{"formula": "scrutinyite-type stannic oxide", "xc": "GW (G0W0 from PBE)", "computed smallest direct gap [eV]": 2.030, "observed": "SnO2 (Pbcn): band gap = 3.74 eV (film, optical transmission)"}
{"formula": "Hg3S2Te", "sg": "C2", "case": "ordered C2 structure with 13% unlike-atom pairs", "xc": "MACE-MPA-0+D3(BJ) (machine-learned potential)", "energy relative to the C2 order with 27% unlike pairs [meV/atom]": -1.606}
{"formula": "HCrO2", "sg": "I4/m", "xc": "DFT-r2SCAN", "remark": "doubtful", "computed band gap [eV]": 1.50, "observed": "HCrO2 (phase not stated): optical gap = 3.0 eV (n-type inner layer of passive film on Cr, pH 8.5 buffer, photocurrent spectroscopy)"}
{"formula": "LiInAsCl", "sg": "P-6m2", "xc": "PET-MAD-S 1.6 (machine-learned potential)", "lowest optical phonon at the zone centre (negative if imaginary) [cm⁻¹]": -126.4}